DFT results

With HISS, we obtain for tetragonal MgAg2SiSe4 (I-4, tetragonal) a bulk modulus of 53 GPa.

Calculations on hexagonal LaZrZn6 (P-6m2, hexagonal) with HSE06 yield a DOS within ~0.2 eV of EF of 0.415 states/eV per atom.

With r2SCAN, we obtain for hexagonal molybdenum dinitride (P63/mmc, hexagonal) (-2.4% uniaxial strain along [11-20]) an E_strained − E_unstrained of 8.556 meV/atom and a uniaxial stress (+ tensile, − compressive) of -12.02 GPa.

With MACE-MPA-0 (machine-learned potential), we obtain for infinite-layer CaFeO2 (P4/mmm, tetragonal) (on the lattice of CaCuO2) (remark: without LO-TO splitting) a maximum zone-center phonon frequency (no LO-TO splitting) of 528 cm^-1.

Calculations on Al4N3P (Cm) with r2SCAN yield a longitudinal wave velocity of the polycrystalline aggregate of 9.646 km/s, a transverse elastic wave velocity in the polycrystal of 5.476 km/s and a ΘD (elastic) of 779.7 K.

Calculations on tetragonal Mg6GaSn (P4/mmm, tetragonal) with HSE06 yield a mean atomic volume of 21.4 Å³/atom.

With PBEsol, we obtain for tetragonal LaAu2Ge2 (I4/mmm, tetragonal) a ρph(300 K) in the ab plane of 28.46 uOhm cm, a ρph(300 K) along c of 18.49 uOhm cm, an e-ph coupling constant of 0.527 and an electron mean free path at 300 K of 7.709 nm.

Calculations on Be2Sn2PAs3 (C2) (-1.5% biaxial strain in the (001) plane) with PET-OMAD-S (machine-learned potential) yield a mean atomic volume of 20.9 Å³/atom.

Calculations on tetragonal Fe6AlGaSi4 (I4/mmm, tetragonal) (+3% uniaxial strain along [001]) with HSE06 yield a DOS within ~0.4 eV of EF of 0.190 states/eV per atom, an E_strained − E_unstrained of 11.37 meV/atom and a uniaxial stress (+ tensile, − compressive) of 11.28 GPa.

With r2SCAN, we obtain for orthorhombic zinc metagermanate (Amm2, orthorhombic) (+3% uniaxial strain along [010]) a maximum first-shell Zn–neighbour separation r_max of 2.101 angstrom and an average transverse strain of -1.113 %.

Calculations on Z-phase TaCrN (P4/nmm) (+1% biaxial strain in the (100) plane, other dimensions held) with r2SCAN yield a DOS within ~0.2 eV of EF of 0.344 states/eV per atom, an E_strained − E_unstrained of 4.856 meV/atom and a half-trace of the in-plane stress tensor (compression negative) of 6.859 GPa.

Calculations on orthorhombic LiHfNO (Pmmn, orthorhombic) with PBEsol yield a mean atomic volume of 10.5 Å³/atom.

With vdW-DF3-opt1, we obtain for GaAl2PAs2 (I-4m2) (+2% uniaxial strain along [001], other dimensions held) a calculated bandgap of 1.33 eV.

Calculations on Sr2RuAgN (P4/mmm) with HSE03 (remark: without LO-TO splitting) yield a maximum zone-center phonon frequency (no LO-TO splitting) of 700 cm^-1.

Calculations on Ta2AlC (Cm) with r2SCAN yield a mass density of 11.65 g cm⁻³, a mean nearest-neighbour (NN) spacing of 2.341 angstrom and a mean Ta–neighbor distance (3 nearest neighbors) of 2.176 angstrom. Experiment gives Ta2AlC (P63/mmc) a density of 11.82 g/cm³ (theoretical density from lattice parameters).

With MN15-L, we obtain for orthorhombic Pb3ZnSe2Te2 (Amm2, orthorhombic) a hole eff. mass (directional harmonic avg.) of 0.919 m₀.

With HSE06, we obtain for Ag2CdGeS2Se2 (C2) an ω_max(Γ) of the simulation cell of 368.5 cm^-1.

Calculations on hexagonal Ta2TiB6 (P6/mmm, hexagonal) with PBEsol yield a lowest optical-branch frequency at the BZ center (negative for an imaginary mode) of 183.0 cm^-1, a ρph(300 K) in the ab plane of 5.689 uOhm cm, a ρph(300 K) along c of 5.502 uOhm cm, an e-ph coupling constant of 0.360 and an electron mean free path at 300 K of 14.55 nm.

Calculations on LN-type zinc metatitanate (-0.8% uniaxial strain along [1-100]) with PBEsol yield a lowest optical-branch frequency at the BZ center (negative for an imaginary mode) of 123.3 cm^-1, a ⟨ε∞⟩ of 6.159 and a mean long-wavelength refractive index of 2.482.

With HISS, we obtain for BaSi (Cmcm) a mean atomic volume of 31.3 Å³/atom. In experiments on it, the volume is 30.97 Å³/atom (diffraction).

Calculations on Ba2CdH6 (P-3m1) (on the lattice of Ba2MgH6) with PBEsol yield a lowest optical-branch frequency at the BZ center (negative for an imaginary mode) of 85.16 cm^-1.

Calculations on Sc2MoN4 (Fddd) with PBEsol yield a formation energy from the elements of -1.17 eV/atom.

Calculations on KTlI2 (R3m) (+4.5% uniaxial strain along [11-20], other dimensions held) with r2SCAN yield a mean nearest-neighbour (NN) spacing of 3.560 angstrom, a minimum first-shell coordination distance d_min of Tl of 3.548 angstrom and a maximum first-shell Tl–neighbour separation r_max of 3.601 angstrom.

Calculations on orthorhombic tungstyl chloride (Pmc21, orthorhombic) (-3% biaxial strain in the (100) plane, other dimensions held) with rVV10 yield a lowest optical-branch frequency at the BZ center (negative for an imaginary mode) of 19.31 cm^-1.